Computed values

| Crystal | Space group | Case | Functional | Result | measured |
|---|---|---|---|---|---|
| CaC2-type barium carbide | - | - | r2SCAN+rVV10 | net magnetic moment μ 0.0 μB per atom | - |
| ZnS | P42/mnm | - | HSE06 | E_f -0.9 eV atom⁻¹ | ZnS (F-43m): formation enthalpy = -206 kJ/mol (298 K, thermochemical tables) |
| Lu2GeI2 | R-3m | temperature: 900, bands: hse06, carriers: electrons, doping: 19 | AMSET without the carriers' screening of phonons (r2SCAN's bands fitted to HSE06's, with spin-orbit coupling) | n-type Seebeck coefficient S (10¹⁹ cm⁻³, 900 K, AMSET) -354 μV K⁻¹; peak n-type thermoelectric power factor S²σ at 900 K from AMSET 32.4 μW/(cm K²); maximum n-type power factor along the best axis at 900 K (AMSET) 48.4 μW/(cm K²); ratio of the maximum n-type power factor along the best axis to the worst-axis power factor at the same carrier concentration (AMSET, 900 K) 165.9; maximum n-type thermoelectric figure of merit at 900 K for an assumed κ_L 1.50 | - |
| ZnInAl3As4Se | R3m | temperature: 300 | r²SCAN | c-axis κ_lat at 300 K from first-principles Boltzmann transport (r²SCAN) 9.86 W/(m K) | - |
| ScMnFeAl | F-43m | - | r²SCAN | rigidity modulus 78 GPa; Young's modulus of elasticity 185 GPa | - |
| WO3 (tungsten trioxide) | P2/c | - | DD-r2SCANH with spin-orbit coupling | theoretical band-gap energy 3.6 eV | WO3 (phase not stated): band gap = 2.8 eV (indirect, approximate) |
| ZnSi2Se | R3m | - | HSE06 with spin-orbit coupling where it matters, at 300 K | HSE06 electron DOS mass 0.63 m_0 | - |
| CsIO3 (cesium iodate) | R3m | - | DD-r2SCANH with spin-orbit coupling | energy by which the lowest direct gap exceeds the band gap with the DD-r2SCANH functional 0.00 eV | - |
| titanium zinc germanide TiZnGe | Cmcm | - | r²SCAN | atomic volume 16 Å³/atom | - |
| Ag3Ge2Si3P6 | I-43m | - | r²SCAN | crystallographic density D_x 4.60 g/cm3; E_compound − E_competing phases -35 meV/atom; atomization energy per atom 3.77 eV atom⁻¹ | - |
| sodium radium hydride NaRaH3 | Imma | - | r²SCAN | E_f -0.4 eV atom⁻¹ | - |
| MgCuZn intermetallic | Imma | - | r²SCAN | crystallographic density D_x 5.72 g/cm3; E_compound − E_competing phases -19 meV/atom; atomization energy per atom 2.57 eV atom⁻¹; electronic density of states at the Fermi level N(E_F) 0.23 per eV per atom | - |